Computed values

Q: What does GGA-PBEsol give for rhombohedral perovskite lanthanum aluminate ((0001)-plane biaxial strain: -4.5%, cell clamped out of plane)?
A: The min. optical phonon freq. at Γ (imag. as negative) is -94.74 cm-1, the average high-frequency dielectric constant is 4.866, the orientationally averaged refractive index in the long-wavelength limit is 2.206 and the linear birefringence (e-ray index minus o-ray index) is -0.002.
Measurements on unstrained LaAlO3 (R-3c) find a refractive index of 2 (at 1240 nm, spectroscopic ellipsometry). Measurements on unstrained LaAlO3 (perovskite, R-3c) find an electronic permittivity of 4.51 (single crystal, FTIR reflectivity with factorized TO-LO fit).

Q: What does GAM give for VPt3 [Pm-3m] (-3% uniaxial strain along [001])?
A: The min. optical phonon freq. at Γ (imag. as negative) is 121.6 cm-1.